## AgGaO2 [Pna21]
MN15-L results
calculated band gap: 0.73 eV
experiment: band gap 2.19 eV (powder)

## tetragonal La2Pd4CuGa3 [P-4m2]
PET-OMat-S (machine-learned potential) results
elastic constant C44: 20.87 GPa
Poisson's ratio (Hill average): 0.440
longitudinal speed of sound in a polycrystal: 3.669 km/s
transverse speed of sound in a polycrystal: 1.203 km/s
elastic Debye temperature: 150.9 K

## tetragonal CsRb2MnO4 [I-42m]
SCAN0 results
magnetic moment: 0.25 μB/atom

## orthorhombic SrAsP [Pna21]
GLLB-SC results
electron effective mass: 0.88 m_e

## tetragonal CrPt4RhP [P4/mmm]
r2SCAN results
density of states within about 0.2 eV of the Fermi level: 1.002 states/eV per atom
spin polarisation near the Fermi level: 61.54 %
largest spin moment on one atom: 3.181 μB

## tetragonal Ge9C [I-4]
PBEsol results
formation energy: 0.16 eV/atom

## tetragonal CaScSb2 [I4/mmm], +3.6% biaxial strain in the (001) plane
r2SCAN results
density of states within about 0.2 eV of the Fermi level: 0.662 states/eV per atom
energy relative to the unstrained cell: 18.80 meV/atom
mean in-plane stress, positive in tension: 2.675 GPa

## Cd4Ag4Bi3Sb [I4mm]
HISS results
calculated band gap: 0.00 eV